Q: What does DFT-HSE06 give for Pb3O4 (Pbam) (+1% biaxial strain in the (001) plane)?
A: The calculated E_gap is 2.08 eV.
As measured, unstrained Pb3O4 (red lead, P42/mbc) has a band gap of 2.14 eV.

Q: What does vdW-DF-cx give for Ca₃Ti₂O₇ (I4/mmm)?
A: The calculated E_gap is 1.86 eV.
As measured, Ca3Ti2O7 (Cmc21) has a band gap of 3.94 eV (single crystal, 300 K, optical absorption).

Q: What does SOGGA give for Ti₂IrPtNi₂Al₂ (P4̄m2)?
A: The calculated E_gap is 0.00 eV.

Task: estimate the DFT-HSE06 result for Ta₃NbW₂C₃ (P3m1) (P3m1 site ordering, fraction of unlike pairs = 0%).
Answer: calculated E_gap 0.00 eV

Task: estimate the PBEsol+DMFT result for ZrNb3Mo3Al (R3).
Answer: calculated E_gap 0.00 eV

Task: estimate the OFR2 result for C₈H₈N₂O₂ (C2/c) (under 1.5 GPa).
Answer: calculated E_gap 2.38 eV

Q: What does DFT-HSE06 give for nickel subselenide (Cmcm)?
A: The calculated E_gap is 0.00 eV.

Q: What does HISS give for PtPd2Ge4 (R-3m)?
A: The calculated E_gap is 0.00 eV.

Q: What does DFT-HSE06 give for Sc₃Au₂Al₄ (C2/m) (using the Sc₃Au₂Ga₄ cell parameters)?
A: The calculated E_gap is 0.00 eV.

Task: estimate the DFT-r2SCAN result for PdSnBiSb (Pm).
Answer: calculated E_gap 0.00 eV

Task: estimate the DFT-r2SCAN result for EuPtGe₃ (I4mm) (+0.75% shear deformation between [100] and [001]).
Answer: calculated E_gap 0.00 eV

Q: What does DFT-HSE06 give for Au₂CuAsO₄ (P1)?
A: The calculated E_gap is 0.99 eV.

Task: estimate the DFT-HSE06 result for Al₂GeSe (I4̄2d) (under 4 GPa).
Answer: calculated E_gap 1.72 eV

Task: estimate the DD-PBE0 result for Mg2AlSbN4 (Pmn21).
Answer: calculated E_gap 3.39 eV

Task: estimate the DFT-PBEsol result for D019 WCo3 (P63/mmc) (+1.6% biaxial strain in the (10-10) plane, other dimensions held).
Answer: calculated E_gap 0.00 eV

Q: What does DFT-r2SCAN give for C₃H₆N₈ (P1̄) (under 1 GPa)?
A: The calculated E_gap is 4.31 eV.